Calculated properties

Task: estimate the MACE-MPA-0 (machine-learned potential) result for Sr3Ti2PbO9 (space group P4/mmm).
Answer: mean atomic volume 13 Å3/atom

Q: What does MACE-MPA-0 (machine-learned potential) give for FePtCo6 (space group P4/mmm) (+1.8% shear strain between [001] and [100])?
A: The strain energy is 1.484 meV/atom and the shear stress component is 2.245 GPa.

Task: estimate the rev-vdW-DF2 result for rhombohedral nickel dibromide (space group #166).
Answer: E_form -0.6 eV/atom
In the lab, it shows a formation enthalpy of -0.732 eV/atom (298 K).

Task: estimate the PBE result for Heusler ZnCo2Ge (on the lattice of MnCo2Ge).
Answer: computed band-gap energy 0.0 eV

Q: What does SevenNet-0 (machine-learned potential) give for Pd2GeSi (space group Pmn21) (-0.75% uniaxial strain along [001])?
A: The mean atomic volume is 16 Å3/atom.

Q: What does PET-MAD-S 1.6 (machine-learned potential) give for Au2ZnSnS4 (space group I-42m)?
A: The lowest optical phonon frequency at Γ (imaginary shown as negative) is -54.35 cm^-1.

Q: What does PBE+D3(BJ) give for ZrTiS2Se2 (space group P3m1) (-4.5% biaxial strain in the (0001) plane)?
A: The lowest optical phonon frequency at Γ (imaginary shown as negative) is 38.10 cm^-1.

Task: estimate the PBE result for TaMo (space group Cmmm) (+1.2% shear strain between [100] and [010]).
Answer: mean nearest-neighbor separation 2.765 angstrom, shortest Ta nearest-neighbour distance 2.765 angstrom and largest Ta–ligand distance in the first coordination shell 2.854 angstrom

Q: What does HSE06@PBE give for monoclinic ordered CdBiS2I0.5Br0.5 (space group #8) (+3.6% biaxial strain in the (001) plane)?
A: The computed lowest direct bandgap is 2.368 eV.

Task: estimate the r²SCAN result for monoclinic SnSi3CGe3 (space group #6) (+2% biaxial strain in the (001) plane).
Answer: largest Sn–ligand distance in the first coordination shell 2.263 angstrom and εzz (z normal to the (001) plane) -0.842 %

Task: estimate the PBEsol result for monoclinic BiGaS3 (space group #11).
Answer: orientationally averaged effective hole mass (harmonic average) 1.701 m0

Q: What does SevenNet-l3i5 (machine-learned potential) give for Cu6RuPdN2 (space group P4/mmm)?
A: The compression modulus is 192 GPa.

Q: What does Stillinger-Weber (force field) give for trigonal zinc(II) sulfide (space group #156) (+0.8% uniaxial strain along [1-100])?
A: The mean atomic volume is 20 Å3/atom.
Measurements on unstrained ZnS (P63mc) find a volume of 19.81 Å³/atom (diffraction).

Q: What does GFN1-xTB (tight binding) give for B1 germanium carbide?
A: The mean atomic volume is 11 Å3/atom.

Q: What does PBEsol give for trigonal Li2F (space group #164) (-0.8% uniaxial strain along [11-20])?
A: The average lateral strain is 0.128 %.

Task: estimate the WC result for CsLiClBr (space group R3m) (at 1.5 GPa).
Answer: average electron effective mass 0.42 m0